Computed values

Q: What does PBEsol give for strontium hexafluoroplumbate [P312] (using the SrSnF6 cell parameters) (remark: without LO-TO splitting)?
A: The top zone-centre optical mode is 531 cm^-1.

Task: estimate the PBEsol result for MgSc2Au [Fm-3m] (remark: without LO-TO splitting).
Answer: top zone-centre optical mode 276 cm^-1

Task: estimate the rVV10 result for WMo2Se2Te4 [P3m1] ((0001) biaxial strain, ε = -2%) (remark: without LO-TO splitting).
Answer: top zone-centre optical mode 280 cm^-1

Task: estimate the HSE06 result for Ac4N2Se3 [C2/m] (on the lattice of Ac4N2S3) (remark: without LO-TO splitting).
Answer: top zone-centre optical mode 553 cm^-1

Task: estimate the rev-vdW-DF2 result for AlSI [C2/m] (remark: without LO-TO splitting).
Answer: top zone-centre optical mode 444 cm^-1

Task: estimate the PBEsol result for NaAgIn2S4 [I-4] (using the NaAgGa2S4 cell parameters) (remark: without LO-TO splitting).
Answer: top zone-centre optical mode 378 cm^-1

Q: What does r2SCAN give for Y2AuGe [Amm2] (remark: without LO-TO splitting)?
A: The top zone-centre optical mode is 179 cm^-1.

Task: estimate the r2SCAN result for Ge2BiInSe5 [Cm] (remark: without LO-TO splitting).
Answer: top zone-centre optical mode 202 cm^-1

Q: What does HSE06+D3(BJ) give for CuC2N3 [Cmcm] (remark: without LO-TO splitting)?
A: The top zone-centre optical mode is 2462 cm^-1.
Experiment gives CuC2N3 (Cmcm) a highest zone-centre phonon of 2294 cm⁻¹ (powder, Raman and infrared spectroscopy).

Task: estimate the PBEsol result for K2NaAs [F-43m] (remark: without LO-TO splitting).
Answer: top zone-centre optical mode 143 cm^-1

Task: estimate the r2SCAN+D3(BJ) result for CaBiAsO6 [P312] (remark: without LO-TO splitting).
Answer: top zone-centre optical mode 670 cm^-1

Task: estimate the PBEsol result for Ga4AlP3As2 [R3m] ((10-10) biaxial strain, ε = -1.5%) (remark: without LO-TO splitting).
Answer: top zone-centre optical mode 434 cm^-1

Q: What does MACE-MPA-0 (machine-learned potential) give for In3Al3P2Sb4 [P3m1] (using the Ga3Al3P2Sb4 cell parameters) (remark: without LO-TO splitting)?
A: The top zone-centre optical mode is 438 cm^-1.

Q: What does HSE06 give for L12 Ag3In (sheared by +1.12% between the [001] and [110] axes) (remark: without LO-TO splitting)?
A: The top zone-centre optical mode is 145 cm^-1.

Task: estimate the r2SCAN+D3(BJ) result for ScYO3 [P21/m] (remark: without LO-TO splitting).
Answer: top zone-centre optical mode 678 cm^-1

Q: What does vdW-DF-cx give for PtS2Cl2 [C2/m] (uniaxial [010] strain of +0.8%) (remark: without LO-TO splitting)?
A: The top zone-centre optical mode is 437 cm^-1.

Q: What does r2SCAN+D3(BJ) give for zirconium triselenide [P2_1/m] ((001) biaxial strain, ε = +3%) (remark: without LO-TO splitting)?
A: The top zone-centre optical mode is 307 cm^-1.
In the lab, unstrained ZrSe3 (ZrSe3 type, P21/m) shows a highest zone-centre phonon of 302 cm⁻¹ (Ag mode, Se-Se pair stretch, Raman).

Task: estimate the PBEsol result for Sc2SiGe [Amm2] (sheared by +1.12% between the [010] and [001] axes) (remark: without LO-TO splitting).
Answer: top zone-centre optical mode 341 cm^-1

Q: What does HSE12 give for Sc2PN [P4/mmm] (remark: without LO-TO splitting)?
A: The top zone-centre optical mode is 453 cm^-1.

Q: What does r2SCAN+D3(BJ) give for 3R-TaSe2 [R3m] (+1.5% shear strain between [1-100] and [11-20]) (remark: without LO-TO splitting)?
A: The top zone-centre optical mode is 255 cm^-1.

Task: estimate the PBEsol result for BaSi4O9 [C2] (remark: without LO-TO splitting).
Answer: top zone-centre optical mode 1007 cm^-1

Q: What does r2SCAN give for SbGa2Al3As6 [P3m1] (remark: without LO-TO splitting)?
A: The top zone-centre optical mode is 360 cm^-1.

Task: estimate the PBEsol result for SrRhSi [P4/nmm] (remark: without LO-TO splitting).
Answer: top zone-centre optical mode 356 cm^-1

Task: estimate the SevenNet-l3i5 (machine-learned potential) result for Nb3WO8 [Pm-3m] (uniaxially strained by +2.4% along [111], zero transverse strain) (remark: without LO-TO splitting).
Answer: top zone-centre optical mode 542 cm^-1